When NaP2BiSe6 (P21) (-0.5% (001) biaxial strain) is calculated with MACE-MPA-0 (machine-learned potential), the total energy per atom referenced to zero strain is 0.108 meV per atom and the average in-plane stress (tensile positive) is -0.129 GPa. We ran DFT-r2SCAN on Zn4TeSSe2 (P3m1) (-2% (0001) biaxial strain) and found that its electron effective mass m* is 0.15 mₑ. When AlInN2 (P4/nmm) is calculated with PET-MAD-S 1.6 (machine-learned potential), the elastic tensor component C11 is 437.3 GPa, the elastic tensor component C12 is 58.24 GPa, the elastic tensor component C13 is 135.6 GPa, the elastic tensor component C33 is 279.0 GPa and the elastic tensor component C44 is -84.60 GPa. We ran MACE-MPA-0+D3(BJ) (machine-learned potential) on SrMgFeH6 (F-43m) (remark: without LO-TO splitting) and found that its top zone-centre optical mode is 1871 cm⁻¹. When rock-salt strontium sulphide (+1% strain applied along the [001] axis) is calculated with DFT-PBEsol (remark: doubtful), the electron effective mass m* is 0.40 mₑ. When LiBiO3 (lithium bismuthate) (R-3c) is calculated with SevenNet-l3i5 (machine-learned potential), the G_Hill is 54.07 GPa, the VRH Young's modulus is 136.5 GPa, the elastic tensor component C11 is 174.9 GPa, the elastic tensor component C12 is 64.81 GPa, the elastic tensor component C13 is 64.09 GPa and the elastic tensor component C33 is 133.8 GPa. We ran DFT-r2SCAN on ordered Si1.5Ge0.5C (P3m1) (under 2 GPa pressure) and found that its near-Fermi-level density of states (DOS, window half-width ≈ 0.2 eV) is 0.228 states/eV per atom. When Ta3Mo2VC6 (Pm) (-1.5% (100) biaxial strain) is calculated with DFT-PBE, the cell length a is 5.482 Å, the length of lattice vector b is 3.061 Å, the c-axis length is 7.472 Å, the mass density is 11.36 g/cm^3, the average nearest-neighbor distance is 2.135 Å and the minimum distance from C to its nearest neighbors is 2.047 Å. We ran TPSS on WTaS4 (P-6m2) (remark: doubtful: it includes the strain energy of another functional's geometry) and found that its E_form is -0.89 eV atom⁻¹. When Ba2ZrSnO6 (P4/mmm) is calculated with HSE06@PBE, the calculated bandgap is 3.94 eV. When BaZr0.5Sn0.5O3 (alloy, Pm-3m) is measured, the band gap is 4.2 eV (UV-vis diffuse reflectance at room temperature). When PbSi5C2Ge4 (Cm) is calculated with DFT-r2SCAN, the Pb-site bond length averaged over the 3 nearest neighbours is 2.345 Å. We ran DFT-PBE on ordered Sn2.5Si0.5Pb2 (R3m) and found that its E_form is 0.18 eV atom⁻¹. When TiCo6Ge3Si3 (P3m1) (-1% (0001) biaxial strain) is calculated with DFT-PBE, the total magnetic moment per atom is 0.04 μB per atom. We ran DFT (LDA) on AlN (aluminum nitride) (P63/mmc) and found that its volume per atom is 14.6 Å³/atom. When AlN (P63mc) is measured, the volume is 10.43 Å³/atom (diffraction). We ran DFT (LDA) on h-boron nitride and found that its volume per atom is 8.8 Å³/atom. Experiment gives it a volume of 9.04 Å³/atom (diffraction). We ran HSE06@PBE on ordered Ge1.5Si1.5N4 (C2) (+1.5% (010) biaxial strain) and found that its calculated direct band gap is 4.021 eV. When cinnabar (mercuric sulfide) is calculated with DFT-r2SCAN (remark: doubtful), the electron effective mass m* is 0.62 mₑ. Experiment gives HgS (β, F-43m) an electron mass of 0.028 m_e. We ran WC on L12 Pt3Fe (remark: not the ground state) and found that its volume per atom is 14.5 Å³/atom. When it is measured, the volume is 14.42 Å³/atom (diffraction). When Zr2InC MAX phase (P63/mmc) is calculated with PET-MAD-S 1.6 (machine-learned potential), the E_form is -0.86 eV atom⁻¹. We ran r²SCANh on Ru2GaP (P21) (-1% uniaxial strain along [001]) (remark: doubtful: the step to a band edge, which was taken from another method's bands, may not hold here) and found that its calculated direct band gap is 0.563 eV. When YMn2Al2 (Imma) is calculated with DFT-PBE, the maximum spin magnetic moment on a single atom is 0.000 Bohr magnetons. When 2H-gallium(III) phosphide is calculated with DFT-PBE, the volume per atom is 21.3 Å³/atom. As measured, GaP (F-43m) has a volume of 20.24 Å³/atom (diffraction). When Ba2C (R-3m) is calculated with DFT (LDA), the average vF is 1.560 10⁵ m/s. We ran PBE+D3(BJ) on In2GaSe2S (Cm) (+0.8% (100) biaxial strain) and found that its cell length a is 19.71 Å, its length of lattice vector b is 3.915 Å, its c-axis length is 9.394 Å, its mass density is 5.021 g/cm^3, its average nearest-neighbor distance is 2.530 Å and its minimum distance from In to its nearest neighbors is 2.543 Å.